First-principles data

- Ag2ZnO4 (I41/amd), on the lattice of Cu2ZnO4: GGA-PBEsol average nearest-neighbor distance 1.919 Å, mean Ag-site bond distance (CN = 4) 1.965 Å
- tantalum ruthenium nitride (Ta$_2$RuN$_3$) (P-62m, no. 189): r²SCAN atomic volume 11.1 Å^3/atom
- barium strontium indium oxide (BaSrIn$_2$O$_5$) (Cc, no. 9), +0.5% uniaxial deformation along [100]: GGA-PBE m$_e$* 0.27 m₀
- Li4SrSe2Br2 (P4/mmm), -0.75% uniaxial strain along [110]: GGA-PBE lattice constant a 4.541 Å, c lattice constant 11.34 Å, volumetric mass density 3.075 g/cm3, average nearest-neighbor distance 2.640 Å, shortest center-to-vertex distance in the Br coordination polyhedron 2.866 Å, longest Br bond length in the first coordination shell 3.226 Å
- intermetallic TiMn$_2$ (P6$_3$/mmc, no. 194): GGA-PBEsol heat of formation -0.33 eV per atom; vs experiment: formation enthalpy -87 kJ/mol, or -0.3 eV per atom (give or take 0.023, at 298 K, by drop calorimetry)
- ordered Ga$_{0.2}$Al$_{0.8}$P$_{0.2}$As$_{0.8}$ (R3m, no. 160), (0001) in-plane biaxial strain of +1%: BLYP theoretical bandgap 1.22 eV
- CuTiO2 (R-3m): CHGNet 0.3.0 (machine-learned potential) (remark: without LO-TO splitting) maximum zone-center phonon frequency (no LO-TO splitting) 504 1/cm
- Li4Mn3O8 (R-3m): r²SCAN maximum site-projected spin moment 2.900 μ_B
- ZnSiO$_3$ (Pnma, no. 62): GGA-PBEsol atomic volume 8.4 Å^3/atom; vs experiment: ZnSiO3 (C2/c): volume 11.05 Å³/atom (diffraction)
- intermetallic AgIn (P-6m2, no. 187): WC+SOC theoretical bandgap 0.00 eV
- intermetallic ScZrPd$_4$ (F-43m, no. 216): PET-OMat-S (machine-learned potential) bulk modulus K 148 GPa
- lithium titanium oxide (LiTi$_8$O$_{13}$) (R-3, no. 148): GFN1-xTB (tight binding) atomic volume 9.4 Å^3/atom